First-principles data

| compound | space group | system | experimental value | functional | remark | result |
|---|---|---|---|---|---|---|
| CsPbBr3 | P4/mbm | +1.2% biaxial strain in the (001) plane | unstrained CsPbBr3 (Pnma): hole mass 0.26 m_e (angle-resolved photoelectron spectroscopy) | HSE06 | - | calculated smallest direct gap 2.582 eV; hole mass (harmonic mean over directions) 0.225 m_e; energy relative to the unstrained cell 1.100 meV/atom; mean in-plane stress, positive in tension 0.383 GPa |
| Al5 As1 Ga2 P6 | R3m | - | - | AM05 | - | calculated smallest direct gap 1.802 eV |
| Mg4 Pb4 S1 Se4 Te3 | P1 | - | - | MN12-SX | - | calculated smallest direct gap 1.446 eV |
| K1 Li1 Rb1 Sb1 | P-6m2 | - | - | revTPSS | - | calculated smallest direct gap 0.614 eV |
| O8 Ta2 W1 | P1 | lattice fixed to that of V2WO8 | - | HSE06 | - | calculated smallest direct gap 2.461 eV; median energy of the optical transitions 7.636 eV |
| Cs3 Ga1 O6 Tl2 | C2/m | -0.75% (010) biaxial strain | - | HSE06 | - | calculated smallest direct gap 2.613 eV; energy relative to the unstrained cell 0.728 meV/atom; mean in-plane stress, positive in tension -0.827 GPa |
| Be3 Se4 Te2 Zn3 | P3m1 | - | - | PBEsol | - | calculated smallest direct gap 1.032 eV |
| Ga2 Se3 | Pnma | lattice fixed to that of Sb2Se3 | unstrained Ga2 Se3 (α, sphalerite, F-43m): smallest direct gap 2.1 eV | HSE06 | - | calculated smallest direct gap 1.623 eV; median energy of the optical transitions 5.284 eV |
| MgSnHfO4 | Imma | - | - | GW (G0W0 from r2SCAN) | - | calculated smallest direct gap 2.751 eV |
| Cd3 Mg2 S3 Se2 | Imm2 | - | - | PBEsol0 | - | calculated smallest direct gap 2.902 eV |
| CI3F | Pnma | - | - | r2SCAN0 | - | calculated smallest direct gap 3.723 eV |
| C10H14O4Pt | P-1 | +1% (001) biaxial strain | - | rVV10 | - | calculated smallest direct gap 2.388 eV |
| B4 C1 Cl6 O1 | R3m | under an applied pressure of 0.5 GPa | - | GW (G0W0 from HSE06) | - | calculated smallest direct gap 7.298 eV |
| cubic perovskite BaZrO3 | - | -2% (110) biaxial strain | unstrained BaZrO3 (cubic perovskite, Pm-3m): smallest direct gap 4.86 eV (UV-visible transmittance) | TM | - | calculated smallest direct gap 3.363 eV |
| stannite Cu2HgGeS4 | I-42m | -2% biaxial strain in the (100) plane | unstrained Cu2HgGeS4 (high-temperature orthorhombic, Pmn21): band gap 1.6 eV | HSE06 | - | calculated smallest direct gap 1.131 eV; energy relative to the unstrained cell 4.139 meV/atom; mean in-plane stress, positive in tension -1.647 GPa |
| Al4BAs5 | I-4m2 | on the lattice of Al4BP5 | - | r2SCANh | - | calculated smallest direct gap 1.526 eV |
| Ag1 In1 Mg1 Te3 | Cm | - | - | PBEsol | - | calculated smallest direct gap 0.376 eV |
| C3 N6 Y2 | R-3c | +1.2% (0001) biaxial strain | - | HSE06 | - | calculated smallest direct gap 5.352 eV; energy relative to the unstrained cell 1.194 meV/atom; mean in-plane stress, positive in tension 1.155 GPa |
| Hg4 Pb1 S5 | I-4m2 | - | - | HSE06 | - | calculated smallest direct gap 0.900 eV |
| Co1 Ir1 Si2 V2 | P-4m2 | -2% [110] uniaxial strain | - | B1WC | - | calculated smallest direct gap 1.345 eV |
| Lu1 O8 Sc1 Ta2 | P2 | - | - | LAK | - | calculated smallest direct gap 4.833 eV |
| Bi1 O4 Sc1 | Cmmm | - | - | MN12-SX | - | calculated smallest direct gap 2.170 eV; median energy of the optical transitions 8.552 eV |
| Hg3 Mg3 Se4 Te2 | P3m1 | under an applied pressure of 1 GPa | - | r²SCAN | doubtful: the gap is so narrow that the bands may be crossed or inverted | calculated smallest direct gap 0.068 eV |
| Se3 Sn1 Th1 | P21/m | - | - | PBEsol | - | calculated smallest direct gap 0.805 eV |